Calculations on Cr3C2 (Pnma) with vdW-DF2 yield a B_0 of 270 GPa. When it is measured, the bulk modulus is 319 GPa (polycrystal, ultrasonic interferometry).
With B3LYP, we obtain for hcp Ho (P63/mmc) a B_0 of 42 GPa. As measured, it has a bulk modulus of 39.7 GPa (measurement temperature between 1 and 300 K).
Calculations on rock-salt TbN with revPBE yield a B_0 of 152 GPa. In the lab, it shows a bulk modulus of 176 GPa (high-pressure X-ray powder diffraction to 43 GPa).
Calculations on ZrB12 (Fm-3m) with r²SCAN+rVV10 yield a B_0 of 241 GPa. In the lab, it shows a bulk modulus of 234 GPa (from elastic constants measured at low temperature).
Calculations on δ-HfN with r2SCAN meta-GGA yield a B_0 of 284 GPa. Experiment gives it a bulk modulus of 260 GPa.
With DFT-LDA, we obtain for cubic Hf3N4 (I-43d) a B_0 of 276 GPa. Experiment gives it a bulk modulus of 227 GPa (cubic (c-Hf3N4)).
Calculations on ZrW2O8 (P213) with vdW-DF3-opt2 yield a B_0 of 95 GPa. In the lab, it shows a bulk modulus of 75.5 GPa (alpha, cubic, single crystal, 300 K, pulse-echo ultrasound).
Calculations on half-Heusler ZrCoSb (F-43m) with r2SCAN meta-GGA yield a B_0 of 146 GPa. Experiment gives it a bulk modulus of 135 GPa.
Calculations on D024 TiNi3 with rev-vdW-DF2 yield a B_0 of 202 GPa.
With r²SCAN+D4, we obtain for α-Mg3Bi2 a B_0 of 42 GPa. Experimentally, it has a bulk modulus of 37 GPa (trigonal CaAl2Si2-type, 300 K, equation of state fit to powder XRD).
Calculations on beta-brass (CuZn) (Pm-3m) with r²SCAN+rVV10 yield a B_0 of 142 GPa. When it is measured, the bulk modulus is 116 GPa.
Calculations on LaNiO2 (P4/mmm) with vdW-DF2 yield a B_0 of 129 GPa.
With rVV10, we obtain for GaAs a B_0 of 58 GPa. Experimentally, it has a bulk modulus of 75.4 GPa (single crystal, 298 K, from single-crystal elastic constants).
Calculations on dhcp La with DFT-LDA yield a B_0 of 30 GPa. In experiments on it, the bulk modulus is 28.4 GPa (polycrystal, 300 K).
Calculations on rock-salt KBr (Fm-3m) with PET-OMat, Reuss's bound at 300 K, on a structure that the potential relaxed and DFT didn't yield a B_0 of 12 GPa. In experiments on KBr (Fm-3m), the bulk modulus is 15.2 GPa (NaCl type, mean cation polyhedral modulus, equals crystal's by symmetry).
Calculations on reedmergnerite (NaSi3BO8) with revPBE yield a B_0 of 63 GPa. Measurements on NaSi3BO8 (P-1) find a bulk modulus of 69 GPa (reedmergnerite, single crystal, high-pressure X-ray diffraction).
With revPBE+D3, Reuss's bound, as under hydrostatic pressure, we obtain for orthorhombic InVO4 a B_0 of 71 GPa. In experiments on InVO4 (Cmcm), the bulk modulus is 69 GPa (CrVO4-type).
Calculations on gamma-CuI with BEEF-vdW yield a B_0 of 32 GPa. Measurements on it find a bulk modulus of 35.5 GPa.
Calculations on phenakite (Be2SiO4) with PBE0 yield a B_0 of 191 GPa. Experimentally, it has a bulk modulus of 201 GPa (high-pressure X-ray diffraction).
Calculations on W5B21 (P6_3/m) with PET-OMAD, Reuss's bound at 300 K, on a structure that the potential relaxed and DFT didn't yield a B_0 of 251 GPa.
With revPBE, we obtain for HgIn2Te4 (I-42m) a B_0 of 18 GPa. As measured, it has a bulk modulus of 29.9 GPa (defect stannite, single crystal, 77 K or room temperature, ultrasonic pulse superposition).
With r²SCAN0, we obtain for siderite (FeCO3) a B_0 of 130 GPa. Measurements on it find a bulk modulus of 117 GPa (siderite, 300 K).
With LAK, we obtain for L12 Zr3Al a B_0 of 92 GPa.
Calculations on EuB6 (Pm-3m) with r²SCAN0 yield a B_0 of 158 GPa. In the lab, it shows a bulk modulus of 167 GPa (200 K, from elastic constants).